First-principles data

formula	space group	expt.	functional	V/N [A^3/atom]
stannite-type CuZn2GaS4	-	volume = 19.03 Å³/atom (299 K, diffraction)	r²SCAN	19.1
Fe4Al3	#139	-	r²SCAN	12.7
schiavinatoite (NbBO4)	-	volume = 8.81 Å³/atom (diffraction)	r²SCAN+rVV10	8.8
K2MgBr4	Cmmm	-	r²SCAN+rVV10	36.1
NaSrAs	#189	volume = 27.04 Å³/atom (diffraction)	HSE06	27.1
BaSr2Y2Cu2PtO10	#8	-	r²SCAN+U+rVV10	13.6
HfCu	#129	-	optB86b-vdW	16.6
ScInTe3	#12	-	r²SCANh	33.6
La3Mo14O30	#1	-	r²SCAN+U	12.4
Y12Co6Ag	#204	-	r²SCAN	24.0
LuSb3O9	Cc	-	r²SCAN+rVV10	13.2
Ca3Ni2H9	#164	-	r²SCAN	9.2
rorisite (CaClF)	P4/nmm	volume = 17.23 Å³/atom (diffraction)	r²SCAN	17.1
NpTi2O6	#12	-	r²SCAN+U	12.4
Ti3VGa2N2	P3m1	-	r²SCAN	12.6
YZnPO	#166	-	r²SCAN	16.4